* Ba2HfZrO6 [P4/mmm]: HSE03 calculated lowest direct band-gap energy E_dir 4.784 eV
* Ba2TiO4 (dibarium titanate) [I4/mmm]: HSE06 calculated lowest direct band-gap energy E_dir 3.425 eV
* ZrGe3O8 [Cmmm]: PBE calculated lowest direct band-gap energy E_dir 1.898 eV
* Y3ScO6 [R-3]: r2SCAN calculated lowest direct band-gap energy E_dir 5.173 eV
* wurtzite lithium fluoride, under biaxial strain of +1% in the (0001) plane: LDA (VWN) calculated lowest direct band-gap energy E_dir 7.359 eV; vs lab value: unstrained LiF (Fm-3m): band gap 14.2 eV
* Ga2AlP3 [P3m1], +2% uniaxial strain along [0001]: GW (G0W0 from PBE) calculated lowest direct band-gap energy E_dir 2.647 eV
* titanium(IV) oxide-II [Pbcn], uniaxial strain ε = +1.6% along [001]: WC calculated lowest direct band-gap energy E_dir 2.591 eV; vs lab value: unstrained TiO2 (anatase, I41/amd): smallest direct gap 3.98 eV (experiment quoted from earlier work)
* ZnPdO2 [Pmna], under biaxial strain of +2% in the (010) plane: PBEsol calculated lowest direct band-gap energy E_dir 1.065 eV